Simulation summary

Task: estimate the LDA result for AgCd2InS4 (No. 121) (at 3 GPa).
Answer: cell volume per atom 22.5 Å³ per atom

Q: What does HSE06 give for W2MnRu (No. 225)?
A: The cell volume per atom is 14.7 Å³ per atom.

Q: What does SevenNet-l3i5 (machine-learned potential) give for CaN6 (No. 70)?
A: The cell volume per atom is 13.7 Å³ per atom.

Task: estimate the r2SCAN+D4 result for SrH2S2 (No. 164).
Answer: cell volume per atom 21.9 Å³ per atom

Q: What does r2SCAN give for Mg2Sc6N (No. 225)?
A: The cell volume per atom is 21.2 Å³ per atom.

Q: What does PBEsol give for KNaPb2Br6 (No. 146) (uniaxial strain ∥ [1-100]: +2.4%)?
A: The cell volume per atom is 35.3 Å³ per atom.

Task: estimate the r2SCAN+rVV10 result for BaPb2I6 (R-3m).
Answer: cell volume per atom 45.2 Å³ per atom

Task: estimate the optB88-vdW result for In2GaAlP3Sb (No. 8) (+1% biaxial strain parallel to (001)).
Answer: cell volume per atom 26.2 Å³ per atom

Q: What does LDA give for RhCu7 (P4/mmm)?
A: The cell volume per atom is 11.3 Å³ per atom.

Task: estimate the r2SCAN result for Sc2MoAl2Ga (No. 12).
Answer: cell volume per atom 17.8 Å³ per atom

Q: What does LDA give for Ca4TeO3 (No. 221)?
A: The cell volume per atom is 18.5 Å³ per atom.

Q: What does r2SCAN-L give for Ga6N2P3As (No. 156)?
A: The cell volume per atom is 17.6 Å³ per atom.

Task: estimate the PBEsol result for NaBe4As3 (P4/mmm).
Answer: cell volume per atom 16.1 Å³ per atom

Q: What does HSE06 give for BaCd3S4 (No. 123) (at 2 GPa)?
A: The cell volume per atom is 23.1 Å³ per atom.

Q: What does PBEsol give for Cd3Mg2S4Te (No. 160)?
A: The cell volume per atom is 25.7 Å³ per atom.

Q: What does WC give for B2 BaTe (at 3 GPa)?
A: The cell volume per atom is 33.9 Å³ per atom.
In the lab, BaTe (Fm-3m) at ambient pressure shows a volume of 42.62 Å³/atom (diffraction).

Q: What does r2SCAN give for Al4BP4Sb (No. 160) (at 3 GPa)?
A: The cell volume per atom is 19.7 Å³ per atom.

Q: What does PET-OMat-S (machine-learned potential) give for Hf3Rh (No. 225)?
A: The cell volume per atom is 19.3 Å³ per atom.

Q: What does PBEsol give for Ta2HfSi6 (No. 21)?
A: The cell volume per atom is 14.7 Å³ per atom.

Q: What does PBEsol give for InBiO4 (No. 65) (+0.75% biaxial strain parallel to (001))?
A: The cell volume per atom is 13.6 Å³ per atom.

Q: What does PBEsol give for Hf2ZrTi3N6 (No. 12) (at 9 GPa)?
A: The cell volume per atom is 10.1 Å³ per atom.

Task: estimate the HSEsol result for Ta5Cr (C2/m) (-1% uniaxial strain along [001]).
Answer: cell volume per atom 16.6 Å³ per atom

Task: estimate the PET-MAD-S 1.6 (machine-learned potential) result for SrAg2PbS4 (No. 121) (uniaxial strain ∥ [100]: -1.5%).
Answer: cell volume per atom 23.6 Å³ per atom

Q: What does LDA give for NbIrNiZn (No. 119)?
A: The cell volume per atom is 13.4 Å³ per atom.